DFT results

Task: estimate the r²SCAN result for Fe6Ga2Al [Cm].
Answer: bulk modulus 154 GPa

Task: estimate the band alignment (HSE06, as a correction to r2SCAN+rVV10) result for a (1 1 -1)-oriented ScO2 surface [C2/m] (remark: about 0.6 eV less on a face of like energy).
Answer: barrier for electrons from InP by HSE06 at the most stable face 2.37 eV

Task: estimate the PBEsol result for CaMg7Hg8O16 [C2/m].
Answer: bulk modulus 98 GPa

Q: What does r2SCAN+rVV10, against HSE06's band edges give for Sb at the Te position in Cd7ZnTe8 [F-43m]?
A: The defect's acceptor level, above the valence-band top is 0.26 eV and the defect's deepest level, from the nearer band edge is 0.26 eV.

Q: What does r2SCAN+rVV10 give for Sr3Al2O6 [R-3]?
A: The shear modulus is 53 GPa and the Young's modulus is 135 GPa.

Q: What does r2SCAN+rVV10 give for a (1 0 1)-oriented Sc2GaAs surface [Cmcm]?
A: The surface energy is 1.17 J/m².

Q: What does r²SCAN give for Cs2SnTe5 [I4/mcm]?
A: The volume is 41.4 Å³ per atom.

Q: What does the study of adsorption in HSE06 (starting from r2SCAN's structures) give for the (001) surface of ε1-Cu3Ge [Pmmn]?
A: The adsorption energy of S by HSE06 is -0.54 eV.

Q: What does r²SCAN give for Pb3CuGe5O14 [C2/c]?
A: The energy of formation is -1.61 eV per atom.

Task: estimate the r2SCAN+rVV10 result for NiTe [R-3m].
Answer: energy of formation -0.17 eV per atom
Measurements on NiTe (hexagonal, P63/mmc) find a formation enthalpy of -35.6 kJ/mol (298 K).

Task: estimate the HSE06+D3 result for TeS2 [R-3m].
Answer: theoretical least direct gap 0.79 eV, density 4.52 g/cm³ and energy above competing phases 140 meV/atom

Q: What does DD-r2SCANH with spin-orbit coupling give for CdBeS2 [Pna2_1]?
A: The theoretical band gap is 4.22 eV.

Q: What does r²SCAN give for TaZn7Ge8As12P4 [P1] (remark: the magnetic order is undecided)?
A: The net moment is 0.03 μB per atom.

Task: estimate the r2SCAN+rVV10 result for a (0 1 0)-oriented ScCuIn2 surface [Cmcm].
Answer: surface energy 1.10 J/m²

Q: What does the study of adsorption in HSE06 (starting from r2SCAN's structures) give for a (1 1 0)-oriented Hf2TiN3 surface [I4/mmm]?
A: The adsorption energy of H by HSE06 is -0.506 eV.

Task: estimate the r2SCAN+U result for Y7Cu16MnO32 [C2].
Answer: shear modulus 71 GPa and Young's modulus 186 GPa

Q: What does r2SCAN+rVV10 give for AgCuCdGeSe4 [I-4]?
A: The energy of the cheapest swap of two unlike atoms is 0.11 eV.

Q: What does r²SCAN give for La2ZnGe3 [Imm2]?
A: The shear modulus is 46 GPa and the Young's modulus is 114 GPa.

Q: What does the study of a defect (r2SCAN+rVV10, against HSE06's band edges) give for Pt at an interstitial site in Pb2SbI [R-3m]?
A: The defect's formation energy in mid-gap, under the growth that favours it is 1.62 eV and the interstitial's formation energy in mid-gap, from its element is 0.47 eV.

Q: What does r²SCAN give for the (010) surface of TiMnSi2 [Pbam]?
A: The surface energy is 2.07 J/m².

Task: estimate the r²SCAN result for HfTaPd6 [P6_3/mmc].
Answer: net moment 0.00 μB per atom

Q: What does the study of a defect (r2SCAN, against HSE06's band edges, with one trapped carrier's self-interaction removed) give for B at the Si position in cubic perovskite SrSiO3?
A: The dopant's formation energy in mid-gap is 1.27 eV.

Q: What does r2SCAN+rVV10 give for NaSn2Te3 [C2/m]?
A: The energy of formation is -0.48 eV per atom.

Q: What does r²SCAN give for Mn3Si [Fm-3m]?
A: The volume is 11.2 Å³ per atom.
Measurements on it find a volume of 11.71 Å³/atom (diffraction).

Q: What does r²SCAN give for MgBe2Te3 [Cc]?
A: The volume is 26.0 Å³ per atom.

Task: estimate the r2SCAN+rVV10 result for TlBi3O4Cl2 [Amm2].
Answer: shear modulus 23 GPa and Young's modulus 60 GPa

Q: What does r2SCAN+rVV10 give for SrInBi2 [P4/mmm]?
A: The mean energy of a set of vacancies is 0.58 eV.

Q: What does r2SCANh give for CoPt7N16 [R-3]?
A: The density is 12.61 g/cm³ and the energy above competing phases is 429 meV/atom.

Task: estimate the r²SCAN result for LaPt12B6 [Cmc2_1].
Answer: energy of formation -0.41 eV per atom

Task: estimate the r2SCAN+U result for BiCoO(PO4) [P2_1/c].
Answer: largest atomic moment 2.61 μB, magnetisation 0.00 T and lead of parallel spins over the best other order -3 meV per magnetic atom

Q: What does r²SCAN give for Pd2Pt3 [I4/mmm]?
A: The energy of formation is -0.02 eV per atom.

Q: What does r²SCAN give for Cr3Pd13 [Amm2]?
A: The energy of formation is -0.11 eV per atom.